Compound	Space group	Case	measured	Theory	Remark	Result
CdZnCl4	-	sheet	-	PBE+U	-	calculated direct band gap 4.299 eV
Mo₃ReS₈	Imm2, no. 44	ε = +1.5% along [100], all other strain components zero	-	PBE+D3(BJ)	-	electronic DOS in a window of about ±0.4 eV centered on the Fermi energy 0.257 states/eV per atom; strain energy E_s 1.962 meV atom⁻¹; applied uniaxial stress (σ > 0 for tension) 2.524 GPa
KCuH2O2	C2	at 10 GPa	-	DFT-PBEsol	-	V/N 10.0 A^3/atom
In₃GaSe₂S₂	P3m1, no. 156	(0001) biaxial strain, ε = -3%	-	PET-MAD-S 1.6+D3(BJ) (machine-learned potential)	-	strain energy E_s 16.23 meV atom⁻¹; mean in-plane stress (negative in compression) -3.481 GPa
AlB₄N₅	Cm, no. 8	at p = 4 GPa	-	HSE06@PBE	-	calculated direct band gap 4.079 eV
InSe	-	sheet, +4.8% biaxial strain in its plane	-	DFT (LDA)	-	CBM depth below vacuum 5.43 eV
Co₅AgCu₂	Pm, no. 6	(100) biaxial strain, ε = +1.6%	-	DFT-PBE	-	unit-cell edge length a 5.100 Å; lattice parameter b 4.217 Å; lattice parameter c 5.284 Å; density 8.955 g/cc; mean nearest-neighbour distance 2.490 Å; shortest Ag–neighbor distance in the first coordination shell 2.547 Å
Sc₂InN₃	P3̄m1, no. 164	-	-	WC	-	electron effective mass 0.52 mₑ
B1 LaSb	-	(001) biaxial strain, ε = -1%	-	PET-OMat-S (machine-learned potential)	-	strain energy E_s 2.945 meV atom⁻¹; mean in-plane stress (negative in compression) -1.392 GPa
orthorhombic YBa₂Cu₃O₇	-	-	-	DFT-PBEsol	doubtful	electronic DOS in a window of about ±0.4 eV centered on the Fermi energy 0.331 states/eV per atom
MnFePtNi	P4mm, no. 99	-	-	DFT-PBE	-	electronic DOS in a window of about ±0.4 eV centered on the Fermi energy 0.776 states/eV per atom; maximum site-projected spin moment 3.486 μB
In₂AlPAs₂	I4̄m2, no. 119	-	-	DFT (LDA)	-	transverse wave speed c_T in a polycrystalline solid 2.660 km/s; Debye temperature derived from elastic moduli 302.6 K
HfZrGe₂O₈	I4̄, no. 82	(001) biaxial strain, ε = -1%	-	DFT-r2SCAN	doubtful	reciprocal of the direction-averaged inverse hole effective mass 1.452 mₑ
CrMnP₂	P3̄m1, no. 164	-	-	DFT-PBE	-	V/N 12.4 A^3/atom
GeSi2N4	Pm	-	-	GFN1-xTB (tight binding)	-	V/N 11.8 A^3/atom
AlAs	P6₃mc, no. 186	in the AlP lattice	unstrained AlAs (zinc blende, F-43m): highest zone-centre phonon 363 cm⁻¹ (Raman)	DFT-PBEsol	without LO-TO splitting	highest Γ-point phonon frequency 409 1/cm
Ir₄SiGe	P6̄m2, no. 187	-	-	MACE-MPA-0 (machine-learned potential)	without LO-TO splitting	highest Γ-point phonon frequency 281 1/cm
SnSTe	F-43m	on the lattice of ReSTe	-	DFT-PBEsol	doubtful	electronic DOS in a window of about ±0.4 eV centered on the Fermi energy 0.331 states/eV per atom
Li5InN2Te	P4/mmm	-	-	DFT (LDA)	-	min. optical phonon freq. at Γ (imag. as negative) 103.2 1/cm
GeTe	P6₃mc, no. 186	-	GeTe (Fm-3m): volume 26.81 Å³/atom (diffraction)	DFT-PBEsol	-	V/N 32.8 A^3/atom
Mg₅ZnO₆	P3̄m1, no. 164	-	-	GW (G₀W₀@PBE)	-	calculated electronic band gap 6.05 eV
Al₂AsSb	R3m, no. 160	-	-	DFT-PBE	-	electron effective mass 0.09 mₑ
alpha-CuAlCl₄	-	sheared by +4.5% between the [001] and [110] axes	-	DFT-PBEsol	-	static dielectric constant ε_0 4.6
PbTiN₂	P3m1, no. 156	-	-	DFT-HSE06	-	calculated direct band gap 1.085 eV